Calculated properties

ScSbSe3 (space group P2_1/m, no. 11) by DFT-PBEsol (remark: without LO-TO splitting) -> highest Γ-point phonon frequency 273 cm-1
Zr2N2Se (space group P6_3/mmc, no. 194) by DFT-PBEsol (remark: without LO-TO splitting) -> highest Γ-point phonon frequency 628 cm-1
CrGe (space group P213), +1% biaxial strain in the (001) plane by DFT (r2SCAN) (remark: without LO-TO splitting) -> highest Γ-point phonon frequency 300 cm-1
wolframite indium orthotantalate (space group P2/c, no. 13), ε_biax = -1% in the (001) plane by DFT (r2SCAN) (remark: without LO-TO splitting) -> highest Γ-point phonon frequency 833 cm-1; vs observed: unstrained InTaO4 (P2/c): highest zone-centre phonon 829 cm⁻¹ (powder, Raman scattering)
InAl2As2Sb (space group Pm, no. 6) by MACE-MPA-0 (machine-learned potential) (remark: without LO-TO splitting) -> highest Γ-point phonon frequency 327 cm-1
perovskite lanthanum yttriate, at a pressure of 3 GPa by DFT (r2SCAN) (remark: without LO-TO splitting) -> highest Γ-point phonon frequency 623 cm-1
MgIr2Ga (space group P4/mmm, no. 123) by hybrid DFT (HSE06) (remark: without LO-TO splitting) -> highest Γ-point phonon frequency 357 cm-1
ordered Si0.5Ge0.5 (space group Amm2, no. 38), lattice parameters set to SiSn values by DFT (r2SCAN) (remark: without LO-TO splitting) -> highest Γ-point phonon frequency 354 cm-1; vs observed: Si0.5Ge0.5 (diamond-type random alloy, Fd-3m): highest zone-centre phonon 490 cm⁻¹ (film, 300 K, Raman scattering)
In4Al3GaO12 (space group P-1) by DFT-PBEsol (remark: without LO-TO splitting) -> highest Γ-point phonon frequency 679 cm-1
W2OF8 (space group C2/m), +2.4% biaxial strain in the (001) plane by rVV10 (remark: without LO-TO splitting) -> highest Γ-point phonon frequency 805 cm-1
InSnGaF6 (space group P3) by r2SCAN+rVV10 (remark: doubtful; without LO-TO splitting) -> highest Γ-point phonon frequency 535 cm-1
TaTiNi2Ge4 (space group P4mm), at 10 GPa by hybrid DFT (HSE06) (remark: without LO-TO splitting) -> highest Γ-point phonon frequency 320 cm-1
H3OI (space group R3m, no. 160), lattice parameters set to H3OBr values by r2SCAN+D3(BJ) (remark: without LO-TO splitting) -> highest Γ-point phonon frequency 2933 cm-1
ordered Sr0.75Ca0.25Cl2 (space group I4/mmm, no. 139) by HSE12s (remark: without LO-TO splitting) -> highest Γ-point phonon frequency 215 cm-1
SrNiAuCd (space group R3m, no. 160), lattice parameters set to SrNiAuZn values by DFT-PBEsol (remark: without LO-TO splitting) -> highest Γ-point phonon frequency 249 cm-1
Cd2Sn2As2BiSb (space group C2, no. 5), at a pressure of 2 GPa by DFT-PBEsol (remark: without LO-TO splitting) -> highest Γ-point phonon frequency 213 cm-1
Hf2GaN (space group R3m, no. 160) by DFT-PBEsol (remark: without LO-TO splitting) -> highest Γ-point phonon frequency 545 cm-1
InGa3As4 (space group I-42m) by hybrid DFT (HSE06) (remark: without LO-TO splitting) -> highest Γ-point phonon frequency 268 cm-1
2H-carborundum, applied [11-20]–[1-100] shear of +1.2% by Tersoff (force field) (remark: without LO-TO splitting) -> highest Γ-point phonon frequency 1000 cm-1; vs observed: unstrained SiC (3C (zinc blende), F-43m): highest zone-centre phonon 797.5 cm⁻¹ (292 K, FTIR reflectance)
diindium selenide (space group P-3m1, no. 164) by MACE-MPA-0 (machine-learned potential) (remark: without LO-TO splitting) -> highest Γ-point phonon frequency 100 cm-1
Na3TeF (space group Pm-3m, no. 221), at a pressure of 4 GPa by DFT-PBEsol (remark: without LO-TO splitting) -> highest Γ-point phonon frequency 310 cm-1
WRuCoPt (space group Pmmm, no. 47) by hybrid DFT (HSE06) (remark: without LO-TO splitting) -> highest Γ-point phonon frequency 246 cm-1
CdZn3S4 (space group R3m), at 3 GPa by DFT-PBEsol (remark: without LO-TO splitting) -> highest Γ-point phonon frequency 360 cm-1
CaScCu2Ge2 (space group P-3m1) by DFT-PBEsol (remark: without LO-TO splitting) -> highest Γ-point phonon frequency 251 cm-1
monoclinic nitrogen(IV) oxide, at a pressure of 4 GPa by PET-MAD-S 1.6+D3(BJ) (machine-learned potential) (remark: without LO-TO splitting) -> highest Γ-point phonon frequency 1812 cm-1; vs observed: NO2 (Im-3) at ambient pressure: highest zone-centre phonon 1724 cm⁻¹ (Raman)
RbCuO2 (space group Cmcm, no. 63) by DFT-PBEsol (remark: without LO-TO splitting) -> highest Γ-point phonon frequency 664 cm-1
Sc4Bi2AsTe (space group Cmmm, no. 65) by DFT-PBEsol (remark: without LO-TO splitting) -> highest Γ-point phonon frequency 252 cm-1
Ta2O5 (space group C2/m) by DFT (r2SCAN) (remark: without LO-TO splitting) -> highest Γ-point phonon frequency 1003 cm-1
Rb2CdF2Cl2 (space group I4/mmm, no. 139), at a pressure of 6 GPa by DFT (r2SCAN) (remark: without LO-TO splitting) -> highest Γ-point phonon frequency 426 cm-1
chalcopyrite copper aluminium ditelluride, ε_biax = -0.8% in the (001) plane by DFT (r2SCAN) (remark: without LO-TO splitting) -> highest Γ-point phonon frequency 324 cm-1
HfNi4 (space group I4/m, no. 87) by hybrid DFT (HSE06) (remark: without LO-TO splitting) -> highest Γ-point phonon frequency 237 cm-1
Mg3Pd6Ag2Au (space group C2/m), +1.6% biaxial strain in the (001) plane, other dimensions held by DFT-PBEsol (remark: without LO-TO splitting) -> highest Γ-point phonon frequency 245 cm-1